In the lab, Li2B4O7 (I41cd) shows a volume of 8.89 Å³/atom (diffraction). With MS2, we obtain for Li2B4O7 (I41cd) a mean atomic volume of 9.0 Å3/atom.